Calculated properties

| Formula | Space group | System | Method | Remark | Result | lab value |
|---|---|---|---|---|---|---|
| monoclinic HfO₂, space group P21/c, doped with aluminum (6.25% of cation sites) and containing 1.56% compensating oxygen vacancies | - | epitaxially strained to the (111) plane of the polar phase at -2% biaxial strain, in its own lowest-energy orientation, single Hf₃₀Al₂O₆₃ SQS | HSE06 on r²SCAN+rVV10 geometries | not checked against measurements; the monoclinic phase is strongly distorted | theoretical E_gap (counting any defect levels) 5.63 eV | - |
| AlIr(210) surface | Pm3̄m | outer planes as cut: Ir/Al/Ir/Al at depths of 0.0/0.7/1.3/2.0 Å | RPBE//rev-vdW-DF2 | not checked against measurements | work function 4.46 eV | - |
| Ru | P6₃/mmc | unsupported (101̄0) film with a thickness of 2.35 nm, made, conduction along [12̄10] at 300 K, 20 layers of atoms, each face ending in Ru and cut 0.78 Å above the layer beneath | r2SCAN | not checked against measurements; magnetic here, unlike the bulk, perhaps spuriously; functionals differ widely on its moments | ballistic conductance per unit width for a Fermi level shift of -0.2 eV 38.2 G₀/nm; ballistic conductance per unit width for a Fermi level shift of -0.1 eV 37.6 G₀/nm; ballistic conductance per unit width for a Fermi level shift of +0.1 eV 37.1 G₀/nm; ballistic conductance per unit width for a Fermi level shift of +0.2 eV 38.5 G₀/nm | - |
| H₂O adsorbed on H-terminated diamond(111) (one H per surface C) | - | molecularly adsorbed at 1.14 per nm² | r²SCAN+rVV10 | - | q_ads (Bader, net) -0.02 e; ΔE_vac on adsorption -0.02 eV | - |
| ReYB₄ | Pbam | with b the longest axis and c the shortest | r2SCAN | - | length of lattice vector a 5.966 Å; lattice parameter b 11.538 Å; lattice constant c 3.608 Å | a = 5.967, b = 11.544, c = 3.602 Å (single crystal, single-crystal X-ray diffraction, on the paper's own axes) |
| a-Si₃N₄ with 4.3 NH₂/nm² and 4.3 NH/nm² | - | reaction RuO4 → RuO4* (in which the surface's Si-N bond parts) at a full inhibitor layer of 2,2,6,6-tetramethyl-3,5-heptanedione (enol) (bound by Hthd + NH2* → C11H19O2* + NH3; 1.7 per nm²), less one molecule per cell,, in-plane cell area 1.16 nm² | rev-vdW-DF2//r²SCAN+rVV10 | not checked against measurements; from a constrained structure, not a true saddle; its edge-sharing tetrahedra may be unusually reactive; one patch of a glass that a learned potential made; the reference layer relaxed to a lower form; the slab has a lower form | apparent activation energy relative to the separated reactants 3.62 eV; activation energy Ea referenced to the adsorbed state 4.29 eV; inhibitor-induced shift in transition-state energy (inhibited minus uninhibited surface, each at its best site) 3.29 eV | - |
| polar orthorhombic (Pca21) ZrO2 with La on 3.12% of the cation sites and Cl on 1.56% of the anion sites | - | stress-free, one quasi-random Zr31LaO63Cl cell | r²SCAN+rVV10 | not checked against measurements | unit-cell dimension a 5.303 Å; lattice constant b 5.099 Å; c 5.113 Å | - |
| Ta(CH3NCH2)(N(CH3)2) adsorbed on Al-terminated Al3Ta(110) | - | - | RPBE//rev-vdW-DF2 | the same calculation in rev-vdW-DF2 missed its lab check | formation energy relative to Ta(s), CH₄(g), NH₃(g) and H₂(g) 4.59 eV | - |
| amorphous mixed oxide of indium, gallium and zinc in the atomic proportions 1:1:2 | - | O atom (bonded to 4 Zn at 1.94 to 2.06 Å), undefected host, quenched structure no. 5 | r²SCAN with semicore states | such values missed their lab check; a learned potential made the glass | ¹⁷O NMR quadrupolar coupling parameter C_Q 2.86 MHz | - |
| MoP | P6̄m2 | unsupported (0001) film with a thickness of 0.8 nm, made, 5 atomic layers, Mo-terminated on both sides, ordered Cl adlayer of 5.5 atoms/nm² on the top surface, T = 300 K, transport along [11̄00] | PBEsol + non-self-consistent spin-orbit coupling on rescaled r²SCAN geometries | not checked against measurements; the adsorbed atoms are so close that they probably repel and overlap | ballistic conductance per unit width for a Fermi level shift of -0.2 eV 8.60 G₀/nm; ballistic conductance per unit width for a Fermi level shift of -0.1 eV 8.10 G₀/nm; ballistic conductance per unit width for a Fermi level shift of +0.1 eV 6.46 G₀/nm; ballistic conductance per unit width for a Fermi level shift of +0.2 eV 6.68 G₀/nm | - |
| a-In-Zn-O (In:Zn = 1:3) containing an O_i defect | - | at a site where it rests at charge 0 as a peroxide ion, with O bonded to Zn at 2.12 Å, In at 2.16 Å, and O bonded to Zn at 1.99 Å, Zn at 2.04 Å, Zn at 2.13 Å, Fermi level at the conduction band minimum, against ½O2 | HSE06 | a learned potential made the glass; not checked against measurements, and a related check on crystals missed; one site in one model | defect formation energy E^f[X^q] for q = 0 0.70 eV; defect formation energy E^f[X^q] for q = -2 -0.60 eV | - |
| clean m-ZrO₂(1̄11) | - | O atom (bonded to C; one of 3 alike) of intact adsorbed Mo(CO)6, 0.75 nm⁻² coverage | PBEsol ΔSCF on r²SCAN+rVV10 geometries | its lab check passed, but had no case like this | O 1s binding energy (referenced to the vacuum level of the adsorbate-free surface, calibrated to one measured line) 538.14 eV; O 1s binding energy shift relative to the substrate peak 2.80 eV | - |
| gaseous CdC10H20N2S4 in the saturated vapor over solid Cd2(S2CNEt2)4 | - | P21/c molecular crystal with 2 formula units in the primitive unit cell | PBE0-D4//rev-vdW-DF2 | the same calculation in rev-vdW-DF2 missed its lab check on differences between like compounds; melting and decomposition are ignored; this method overstates metal-organics' vapor pressures, on average over tenfold | mole fraction at T(P_vap = 1 Torr) 1 | - |
| hydroxyl-terminated MgO(111) with 13.1 bridging OH groups per square nanometer | - | surface Mg atom (bonded to 5 O, and to O of the adsorbate; 1.1 Å below the adsorbate-free surface's top heavy atom; one of 3 alike) beside the adsorbed product of the step OH* + MeSO3H → O3SMe* + H2O, 1.09 nm⁻² coverage | r²SCAN ΔSCF on r²SCAN+rVV10 geometries | its lab check passed, but had no case like this; the product may have lower forms | Mg 2p3/2 binding energy shift relative to the substrate peak 0.28 eV; ΔBE_initial(Mg 2p3/2) vs. substrate peak 0.16 eV; final-state relaxation term in BE(Mg 2p3/2) − BE(substrate Mg 2p3/2) 0.12 eV | - |
| amorphous mixed oxide of indium, gallium and zinc in the atomic proportions 2:1:3 | - | O atom (bonded to 1 In, 1 Ga and 2 Zn; 3.62 Å from the defect) at interstitial H (charge +1; as a hydroxyl; nearest metals Zn at 2.5 Å, Zn at 2.5 Å, In at 2.7 Å, Zn at 2.7 Å and In at 3.0 Å) | r2SCAN | not checked against measurements; a learned potential made the glass; without the cell's charged background, about 0.2 eV higher per unit of positive charge; with the core hole its sign may differ | O 1s BE shift (initial state only) vs. mean O BE of the defect-free film 0.37 eV; initial-state ΔBE(O 1s) vs. the same atom without the defect 0.07 eV | - |
| bare (111) face of copper | - | tetrakis(dimethylamido)hafnium adsorbed on a full inhibitor layer of hexafluoroacetylacetone (enol) (bound by Hhfac → C5HO2F6* + ½ H2; 2.7 per nm²), less one molecule per cell,, in-plane cell area 1.48 nm² | transition-state theory on rev-vdW-DF2//r²SCAN+rVV10 | not checked against measurements; the inhibitors move aside, over an unknown barrier; with estimated vibrations | Arrhenius Ea for molecular desorption at 250 °C 0.75 eV; log10 k_des (k_des in s⁻¹) for desorption of the intact molecule at 150 °C 10.2; log10 k_des (k_des in s⁻¹) for desorption of the intact molecule at 250 °C 11.9; log10 k_des (k_des in s⁻¹) for desorption of the intact molecule at 350 °C 13.0 | - |